{"compound": "gadolinium nitride Gd6N", "space_group": "P-31m", "method": "r2SCAN", "volume [Å^3/atom]": 29.3}
{"compound": "Sr2Ir", "space_group": "Fm-3m", "method": "PBE", "volume [Å^3/atom]": 32.0}
{"compound": "CoBe2Al3 intermetallic", "space_group": "C2/m", "method": "r2SCAN", "volume [Å^3/atom]": 11.6}
{"compound": "Be4Al5B11O28", "space_group": "P2", "method": "r2SCAN", "volume [Å^3/atom]": 8.3}
{"compound": "rubidium cobalt oxide RbCoO2", "space_group": "R-3m", "method": "r2SCAN+rVV10", "volume [Å^3/atom]": 11.8}
{"compound": "cobalt zirconium germanide Co2ZrGe", "space_group": "Fm-3m", "method": "r2SCAN", "volume [Å^3/atom]": 13.7}
{"compound": "rubidium lanthanum selenide RbLaSe2", "space_group": "R-3m", "method": "r2SCAN", "volume [Å^3/atom]": 34.3, "observed": "volume 33.60 Å³/atom (153 K, diffraction)"}
{"compound": "lithium barium tin sulfide Li2BaSnS4", "space_group": "I-42m", "method": "r2SCAN+rVV10", "volume [Å^3/atom]": 23.6}
{"compound": "chromium thorium nitride CrTh2N3", "space_group": "Immm", "method": "r2SCAN+rVV10", "volume [Å^3/atom]": 14.5}
{"compound": "potassium scandium bromide K3ScBr6", "space_group": "C2", "method": "r2SCAN+rVV10", "volume [Å^3/atom]": 36.8}
{"compound": "radium strontium oxide RaSrO2", "space_group": "R-3m", "method": "r2SCAN", "volume [Å^3/atom]": 20.2}
{"compound": "V2Si2O9", "space_group": "Pmn21", "method": "r2SCAN", "volume [Å^3/atom]": 18.8}